CrMnFeNi5 [Immm, #71] by MEAM (force field) -> shear sound speed (polycrystalline) 2.857 km s⁻¹, elastic-constant Debye temperature TD 424.1 K
tetragonal germanium dioxide, ruthenium-for-germanium substitution (RuGe), 1 out of 16 by LDA -> computed widest band gap in the vicinity of the Fermi level 0.412 eV, computed energy gap between occupied and unoccupied states 0.412 eV; vs experiment: undoped GeO2 (rutile, P42/mnm): band gap = 4.6 eV (single crystal, spectroscopic ellipsometry)
NaAg2TlSe2 [P-3m1, #164], (11-20) facet, 4.5 Å thin film by SevenNet-0 (machine-learned potential) -> surface energy per unit area 0.2 J/m^2
NiPdPt6Ge4 [Pm, #6] by r²SCAN+rVV10 -> volume per atom 15 Å³ per atom